Calculated properties

disodium oxide (Pn-3m, No. 224)
functional: PBEsol
volume: 20.8 Å³ per atom
lab value: Na2O (Fm-3m): volume 14.25 Å³/atom (diffraction)

Ge2Y2Te5 (P-3m1), -1% uniaxial strain along [1-100]
functional: LDA
volume: 29.1 Å³ per atom

GeSSe (P3m1, No. 156)
functional: PBE+D3(BJ)
volume: 20.8 Å³ per atom

Zr4HfCN4 (R-3m, No. 166), uniaxial strain ε = +1.5% along [0001]
functional: LDA
volume: 11.8 Å³ per atom